First-principles data

Compound  Symmetry  Case  Functional  Remark  Result  experiment
ordered Sr0.5Ba0.5Ag2O2  #5  -  PBEsol  doubtful: it relaxed to a cell whose proportions differ from the given one's by over 8%  average volume per atom 17.2 Å^3/atom  -
ordered SnSe0.75S0.25Te  -  2D sheet, +1% equibiaxial in-plane strain  PET-MAD-S 1.6 (machine-learned potential)  -  energy difference ΔE with respect to the unstrained lattice 1.903 meV/atom; average in-plane stress σ2D (+ tensile, − compressive) 0.665 N/m  -
ordered Hf0.5Zr0.5SSe  #164  under biaxial strain of +2% in the (0001) plane, other dimensions fixed  LDA  -  computed Eg (direct) 0.965 eV  -
ordered Sc0.75In0.25N  #12  (100) biaxial strain, ε = +1.6%  PBE  -  average volume per atom 12.2 Å^3/atom  -
Zn2Te3O8  #15  (001) biaxial strain, ε = +2%  PET-OMat-S (machine-learned potential)  -  energy difference ΔE with respect to the unstrained lattice 3.430 meV/atom; average of the two in-plane principal stresses (tension taken as positive) 1.708 GPa  -
LaAsO4  #36  -  PBE  -  density 5.950 g/cm3; nearest-neighbor distance averaged over all atoms 1.910 angstrom; lattice parameter a 3.815 angstrom; lattice parameter b 13.64 angstrom; lattice constant c 5.962 angstrom; As-site bond length averaged over the 6 nearest neighbours 1.964 angstrom  -
alpha-Zr  #194  (10-10) biaxial strain, ε = -3%  PBE  -  lattice constant c 5.019 angstrom; density 6.706 g/cm3; nearest-neighbor distance averaged over all atoms 3.085 angstrom; shortest Zr nearest-neighbour distance 3.085 angstrom; largest Zr–ligand distance in the first coordination shell 3.277 angstrom; ε⊥ (normal to the (10-10) plane) 3.191 %  unstrained Zr (hcp, P63/mmc): density 6.51 g/cm³ (293 K); unstrained Zr (hexagonal, P63/mmc): a = 3.23, c = 5.13 Å
Zr2InC MAX phase  -  -  PET-MAD-S 1.6 (machine-learned potential)  -  average volume per atom 18.5 Å^3/atom  -
CdSbAlS4  I-4  at 6 GPa  PBEsol  -  lattice parameter a 5.336 angstrom; lattice constant c 10.34 angstrom; density 4.394 g/cm3; nearest-neighbor distance averaged over all atoms 2.326 angstrom; shortest S nearest-neighbour distance 2.236 angstrom; largest S–ligand distance in the first coordination shell 2.612 angstrom  -
InGaSbBi  #160  (10-10) biaxial strain, ε = -1.5%  PET-MAD-S 1.6 (machine-learned potential)  -  average volume per atom 33.0 Å^3/atom  -
MnAu2  I4/mmm  +1.6% biaxial strain in the (001) plane  PBEsol  -  average volume per atom 16.3 Å^3/atom  -
BN  -  2D sheet  PBE  doubtful  electron band mass 0.95 m_0  -
Mo3ReS8  #44  (010) biaxial strain, ε = +1%  PBE+D3(BJ)  -  lattice parameter a 3.165 angstrom; lattice parameter b 23.98 angstrom; lattice constant c 5.508 angstrom; density 5.802 g/cm3; nearest-neighbor distance averaged over all atoms 2.396 angstrom; shortest Mo nearest-neighbour distance 2.400 angstrom  -
wurtzite InSb  -  -  LDA  -  lowest optical-branch frequency at the BZ center (negative for an imaginary mode) 29.49 cm-1  -
Nb2WCrN4  #38  (001) biaxial strain, ε = -2%  PBE  -  D(E) averaged from about 0.2 eV below to about 0.2 eV above EF 0.342 states/eV per atom; spin polarization ratio near the Fermi energy 53.59 %; largest local magnetic moment (spin contribution) 1.401 Bohr magnetons  -
CuInI4  #10  -  PBE+D3(BJ)  -  incompressibility 21 GPa  -
Cs5KFe2O5  Cm  -  PBE+U  -  E_form -1.43 eV per atom  -
zinc-blende AlP  F-43m  -1.5% uniaxial strain along [110]  GFN1-xTB (tight binding)  -  average volume per atom 21.3 Å^3/atom  -
cubic SrF2  Fm-3m  -1.6% biaxial strain in the (110) plane  PBEsol  -  hole effective mass mh* harmonically averaged over directions 2.056 m_0; energy difference ΔE with respect to the unstrained lattice 3.821 meV/atom; average of the two in-plane principal stresses (tension taken as positive) -2.133 GPa  -
Sn2Si3Ge5  I-4m2  -  GFN1-xTB (tight binding)  -  average volume per atom 24.8 Å^3/atom  -
Na6Cl5Br  #65  -  PBE  -  E_form -1.80 eV per atom  -
Zn2HfSnO6  #146  +1% uniaxial deformation along [11-20]  PBEsol  -  computed Eg (direct) 2.598 eV  -
MgAl2O4 spinel  Fd-3m  -1.5% biaxial strain in the (001) plane  rigid-ion Morse (force field)  -  energy difference ΔE with respect to the unstrained lattice 2.809 meV/atom; average of the two in-plane principal stresses (tension taken as positive) -3.278 GPa  -
Na3ScF2I4  #139  -  r²SCAN  -  E_form -2.11 eV per atom  -
Nb2CN  #123  -  PBEsol  -  D(E) averaged from about 0.2 eV below to about 0.2 eV above EF 0.430 states/eV per atom; mean carrier speed at the Fermi energy 7.971 10⁵ m/s  -
wurtzite CdTe  P63mc  -2% biaxial strain in the (0001) plane  PBE  -  ε⊥ (normal to the (0001) plane) 1.504 %  -
GaP  #166  (11-20) biaxial strain, ε = -0.5%  PBEsol  -  hole effective mass mh* harmonically averaged over directions 0.221 m_0; energy difference ΔE with respect to the unstrained lattice 0.579 meV/atom; average of the two in-plane principal stresses (tension taken as positive) -0.923 GPa  unstrained GaP (phase not stated): hole mass 0.6 m_e (4 K)
orthorhombic tridymite (SiO2)  #20  -  PBEsol  -  electron band mass 0.55 m_0  SiO2 (amorphous): electron mass 0.5 m_e (film, tunnelling effective mass, thermally grown thin oxide, Fowler-Nordheim tunnelling)
Pt6GeSi2  #189  under biaxial strain of +2% in the (0001) plane, other dimensions fixed  PBE  -  computed energy gap 0.00 eV  -
CrPS4  C2/m  spins ferromagnetic  optB88-vdW  -  average volume per atom 20.4 Å^3/atom  CrPS4 (C2): volume 20.16 Å³/atom (diffraction)
CaZn2PBi  #47  -  PET-MAD-S 1.6 (machine-learned potential)  -  GH 28.16 GPa; E_Hill 71.90 GPa; Hill-averaged Poisson ratio 0.277; speed of sound (longitudinal, polycrystalline) 3.952 km s⁻¹; vt (polycrystal) 2.196 km s⁻¹; Debye temperature from elastic wave velocities 254.7 K  -
Cd2InSbO2  I4/mmm  -  PBEsol  -  E_form -0.60 eV per atom  -